First-principles data

Calculations on lead replacing magnesium in Al<sub>2</sub>GaZnMg [I4mm] (sublattice concentration 1/5) with r2SCAN meta-GGA yield a density of states N(E) averaged over approximately E<sub>F</sub> ± 0.4 eV of 0.224 states/eV per atom.
With HSE06 hybrid DFT, we obtain for a (001) slab of TlNa<sub>4</sub>I<sub>5</sub> [Immm] (slab thickness = 11.5 Å) an E<sub>surf</sub> of 0.21 J m-2.
Calculations on ZrAg2In [Fm-3m] with r²SCAN+SOC yield a density of states N(E) averaged over approximately E<sub>F</sub> ± 0.4 eV of 0.373 states/eV per atom.
Calculations on a (110) slab of SnZnRhIr [F-43m] (slab thickness = 6.6 Å) with HSE06 hybrid DFT yield a density of states N(E) averaged over approximately E<sub>F</sub> ± 0.2 eV of 0.408 states/eV per atom.
With PET-OMAD-S (machine-learned potential), we obtain for a neutral Se-on-Ge antisite (next to 1 S) in Ge6SSeTe4 [Pm] (24-atom cell, from the pure elements) a formation energy E<sub>f</sub> of 0.62 eV.
With HSE06 hybrid DFT, we obtain for RuSrO<sub>3</sub> [P6<sub>3</sub>/mmc] a magnetization M of 0.21 μB per atom. Experimentally, RuSrO3 (orthorhombic) has a saturation moment per atom of 0.28 μB (low temperature).
With TM, we obtain for iodine replacing selenium (next to 3 Zr) in PtZrSe<sub>2</sub>Te<sub>2</sub> [P3m1] (sublattice concentration 1/8) (remark: doubtful: it includes the strain energy of another functional's geometry) a substitutional energy of 0.36 eV.
With r2SCAN meta-GGA, we obtain for tin replacing bismuth in BiCu<sub>2</sub>La<sub>5</sub> [I4/mcm] (sublattice concentration 1/4) a density of states N(E) averaged over approximately E<sub>F</sub> ± 0.4 eV of 1.119 states/eV per atom.
With PET-OMat-S (machine-learned potential), we obtain for Ti6V6Mn2Cu [Fmmm] a mean atomic volume of 14.2 Å3/atom.
With HSE06 hybrid DFT, we obtain for TiPbO<sub>3</sub> [P2<sub>1</sub>/m] a calculated largest eigenvalue gap in the neighborhood of the Fermi level of 4.188 eV and a calculated occupied-unoccupied gap of 4.188 eV.
With HSE06 hybrid DFT, we obtain for Cu<sub>2</sub>GeSeTe<sub>2</sub> [Cm] a density of states N(E) averaged over approximately E<sub>F</sub> ± 0.4 eV of 0.171 states/eV per atom.
Calculations on Nb<sub>2</sub>CSTe [P3m1] with TPSS yield a calculated energy band gap of 0.00 eV.
Calculations on a neutral vacancy on the oxygen sublattice (site 3 of 3) in Sc<sub>2</sub>Ba<sub>3</sub>O<sub>7</sub> [I4/mmm] (supercell size: 24 atoms) with DFT-LDA yield a density of states N(E) averaged over approximately E<sub>F</sub> ± 0.4 eV of 0.718 states/eV per atom.
Calculations on a (110) slab of AlLiRb<sub>2</sub>H<sub>6</sub> [Fm-3m] (slab thickness = 8.4 Å) with HISS yield a conduction band minimum below the vacuum level of 1.86 eV.
With r²SCAN+D3(BJ)-ATM, we obtain for a neutral vacancy on the yttrium sublattice in AgYSrSTe<sub>2</sub> [Cmcm] (supercell size: 36 atoms) a calculated occupied-unoccupied gap of 0.000 eV.
Calculations on arsenic replacing tellurium (site 2 of 3) in ordered PbSe<sub>0.5</sub>Te<sub>0.5</sub> [Pm] (sublattice concentration 1/6) with HSE06 hybrid DFT yield a calculated largest eigenvalue gap in the neighborhood of the Fermi level of 0.718 eV and a calculated occupied-unoccupied gap of 0.000 eV. In the lab, undoped PbSe0.5Te0.5 (alloy, Fm-3m) shows a band gap of 0.3 eV (300 K, optical gap).
Calculations on a (100) slab of PtTa<sub>8</sub> [I4/mmm] (slab thickness = 14.4 Å) with EAM (force field) yield an E<sub>surf</sub> of 2.48 J m-2.
With DFT (PBEsol), we obtain for a neutral zinc-on-tellurium antisite defect (next to 2 Cd and 2 Mg) in ZnCdMg<sub>2</sub>Te<sub>4</sub> [Pmm2] (relative to the pure elements, supercell of 32 atoms) a formation energy E<sub>f</sub> of 3.36 eV.
With DFT (PBEsol), we obtain for platinum replacing nickel in NiHfSi<sub>2</sub> [P4/nmm] (sublattice concentration 1/8) a substitutional energy of 0.01 eV.
With HSE06 hybrid DFT, we obtain for the (110) surface of OsRuP4 [P2/m] (5.0 Å film) a calculated lowest direct bandgap of 0.922 eV.
Calculations on La<sub>2</sub>AsSe [I4<sub>1</sub>/amd] with PET-OMAD-S (machine-learned potential) yield a mean atomic volume of 28.2 Å3/atom.
Calculations on Cd substituting for Cu in Ba2CuBiO6 [I4/mmm] (1 in 4) with DFT (PBEsol) yield a unit cell dimension a of 5.843 Å, a c of 8.266 Å, an avg. dopant–NN distance (6 neighbors) of 2.117 Å and a per-atom volume change ΔV/V<sub>0</sub> of 2.796 %.
With HSE06 hybrid DFT, we obtain for a (010) slab of AgScF<sub>4</sub> [P2<sub>1</sub>/c] (slab thickness = 5.2 Å) (remark: doubtful: it includes the strain energy of another functional's geometry) an E<sub>surf</sub> of 0.18 J m-2.
With r2SCAN meta-GGA, we obtain for La2Ni9Si [Cmmm] a unit cell dimension a of 5.081 Å, a unit cell dimension b of 8.369 Å and a c of 7.895 Å.
With mBEEF, we obtain for a (10-10) film of LiLaAg2P2 (about 15 Å thick (on the ordered crystal's own axes)) a calculated energy band gap of 0.39 eV.
With r2SCAN meta-GGA, we obtain for a neutral F interstitial in Ca2CrPO7 [Cm] (33-atom cell) a total magnetic moment per cell of 2 μB and a largest local magnetic moment (spin contribution) of 0.767 μB.
With DFT-LDA, we obtain for a (010) slab of PtHfSi<sub>2</sub> [Pmn2<sub>1</sub>] (slab thickness = 5.7 Å) (remark: doubtful: it includes the strain energy of another functional's geometry) an E<sub>surf</sub> of 1.86 J m-2.
With r2SCAN meta-GGA, we obtain for silicon replacing antimony (next to 2 Sb and 4 Sn) in SnSb<sub>3</sub> [Pmm2] (sublattice concentration 1/24) (remark: doubtful: the cells may differ in a second way, such as a distortion that only some of them made, so their differences needn't come from the stated change) a unit cell dimension a of 4.295 Å, a unit cell dimension b of 6.039 Å, a c of 4.625 Å, an avg. dopant–NN distance (6 neighbors) of 2.939 Å and a per-atom volume change ΔV/V<sub>0</sub> of 1.378 %.
With r2SCAN meta-GGA, we obtain for Ga<sub>2</sub>CrMn<sub>3</sub> [Amm2] a density ρ of 8.516 g/cc, a ⟨d<sub>NN</sub>⟩ of 2.406 Å, a unit cell dimension a of 4.004 Å, a unit cell dimension b of 4.005 Å, a c of 8.665 Å and an average bond length from Mn to its 8 closest atoms of 2.440 Å.
With DFT (PBEsol), we obtain for iron replacing manganese in MnCa<sub>2</sub>SbO<sub>6</sub> [P2<sub>1</sub>/m] (sublattice concentration 1/4) (remark: not the ground state; doubtful: the moment doesn't fit the electron count, so bands are partly filled on this k-mesh) a total magnetic moment per cell of 16.8 μB and a largest local magnetic moment (spin contribution) of 3.768 μB.
With r2SCAN meta-GGA, we obtain for the (11-20) surface of Pd2NiAu [R-3m] (4.1 Å film) an E<sub>surf</sub> of 1.64 J m-2.
With DFT (PBEsol), we obtain for In<sub>2</sub>AgCu<sub>5</sub>Au [Cm] a density of states N(E) averaged over approximately E<sub>F</sub> ± 0.4 eV of 0.293 states/eV per atom, a G<sub>Hill</sub> of 31.91 GPa, a modulus of elasticity (Hill average) of 88.61 GPa, a max. Γ phonon freq. (computed cell) of 194.2 cm^-1, an energy relative to the composition-weighted average of AuAg<sub>6</sub>In<sub>2</sub> and AuCu<sub>6</sub>In<sub>2</sub> in their C2/m forms of 23.94 meV atom⁻¹ and a ν (Hill average) of 0.388.